{"compound": "TaZrSi2", "space_group": "Pmmm, No. 47", "method": "PET-OMAD-S (machine-learned potential)", "K0 [GPa]": 154}
{"compound": "B2NP", "space_group": "P3m1, No. 156", "method": "PET-MAD-S 1.6 (machine-learned potential)", "K0 [GPa]": 225}
{"compound": "LiBiO3", "space_group": "R-3", "method": "PBE+D3", "K0 [GPa]": 70}
{"compound": "PbAgLiN2", "space_group": "P-4m2, No. 115", "method": "PBE", "K0 [GPa]": 69}
{"compound": "L12 Pd3Sn", "space_group": "Pm-3m", "method": "PBE", "K0 [GPa]": 150}
{"compound": "K2TiWO6", "space_group": "P4/mmm", "method": "PET-OMat-S (machine-learned potential)", "K0 [GPa]": 154}
{"compound": "Ga2ScAlN4", "space_group": "R3m", "method": "PET-OMat-S (machine-learned potential)", "K0 [GPa]": 212}
{"compound": "AlCuCo", "space_group": "F-43m, No. 216", "method": "SevenNet-0 (machine-learned potential)", "K0 [GPa]": 106}
{"compound": "full-Heusler SnNi2Mn", "method": "r2SCAN", "K0 [GPa]": 152}
{"compound": "GaCuTe2", "space_group": "P4/mmm, No. 123", "method": "PET-MAD-S 1.6 (machine-learned potential)", "K0 [GPa]": 61, "experiment": "GaCuTe2 (chalcopyrite, I-42d): bulk modulus 44 GPa"}
{"compound": "Ag4Se3", "space_group": "R-3m", "method": "PET-OMat-S (machine-learned potential)", "K0 [GPa]": 64}
{"compound": "HgZn6Te7", "space_group": "R3m, No. 160", "method": "PET-OMAD-S (machine-learned potential)", "K0 [GPa]": 47}
{"compound": "ZnBaSbF", "space_group": "P4/nmm, No. 129", "system": "same cell size and shape as BaZnAsF", "method": "PET-MAD-S 1.6+D3(BJ) (machine-learned potential)", "K0 [GPa]": 81}
{"compound": "NiPdRu2Si2", "space_group": "P-6m2, No. 187", "method": "MACE-MPA-0 (machine-learned potential)", "K0 [GPa]": 256}
{"compound": "ordered Sc0.5In0.5N", "space_group": "R-3m, No. 166", "method": "PET-OMAD-S+D3(BJ) (machine-learned potential)", "K0 [GPa]": 202}
{"compound": "W7Al", "space_group": "P2/m, No. 10", "method": "GFN1-xTB (tight binding)", "K0 [GPa]": 261}
{"compound": "Zr2S3Se", "space_group": "P3m1", "method": "GFN1-xTB (tight binding)", "remark": "doubtful: it relaxed to a cell whose proportions differ from the given one's by over 8%", "K0 [GPa]": 52}
{"compound": "MnNbSi2", "space_group": "Pmn21, No. 31", "method": "PET-OMat-S (machine-learned potential)", "K0 [GPa]": 167}
{"compound": "NiCoFeMn", "space_group": "P4mm, No. 99", "method": "PET-OMat-S (machine-learned potential)", "K0 [GPa]": 80}
{"compound": "Ga4P2AsSb", "space_group": "Pm", "system": "on the lattice of In4P2AsSb", "method": "PBE", "K0 [GPa]": 16}
{"compound": "Ti3TaSi4", "space_group": "Pmmm, No. 47", "method": "PET-OMat-S (machine-learned potential)", "K0 [GPa]": 141}
{"compound": "NbAs", "space_group": "I41md, No. 109", "system": "same cell size and shape as NbP", "method": "r2SCAN", "K0 [GPa]": 257, "experiment": "NbAs (tetragonal, I41md): bulk modulus 179.6 GPa (powder, 300 K, high-pressure XRD)"}
{"compound": "GaSb", "system": "same cell size and shape as InSb", "method": "LDA", "K0 [GPa]": 18, "experiment": "unstrained GaSb (zincblende, F-43m): bulk modulus 57 GPa"}
{"compound": "SnLiSc", "space_group": "F-43m, No. 216", "method": "PET-MAD-S 1.6 (machine-learned potential)", "K0 [GPa]": 53}
{"compound": "β-MoSi2", "method": "CHGNet 0.3.0 (machine-learned potential)", "K0 [GPa]": 177, "experiment": "MoSi2 (tetragonal, I4/mmm): bulk modulus 191.8 GPa (sample density 5.991 g/cm3, about 96% dense)"}
{"compound": "SrCuOSe", "space_group": "Cmcm", "method": "MACE-MPA-0 (machine-learned potential)", "K0 [GPa]": 53}
{"compound": "GaLiTe2", "space_group": "R3m, No. 160", "system": "same cell size and shape as LiInTe2", "method": "PBE", "K0 [GPa]": 13}
{"compound": "Si", "space_group": "Ia-3, No. 206", "method": "EDIP (force field)", "K0 [GPa]": 122, "experiment": "bulk modulus 117 GPa (Si-III (bc8), pressure derivative fixed at 5, compression)"}
{"compound": "WCrO6", "space_group": "Fm-3m", "method": "CHGNet 0.3.0 (machine-learned potential)", "K0 [GPa]": 180}
{"compound": "pyrite-type RuTe2", "method": "PET-OMat-S (machine-learned potential)", "K0 [GPa]": 113}
{"compound": "Ag2Se", "space_group": "Fm-3m, No. 225", "method": "PW91", "K0 [GPa]": 61}
{"compound": "PbSn3Si", "space_group": "R3m, No. 160", "method": "PET-MAD-S 1.6 (machine-learned potential)", "K0 [GPa]": 43}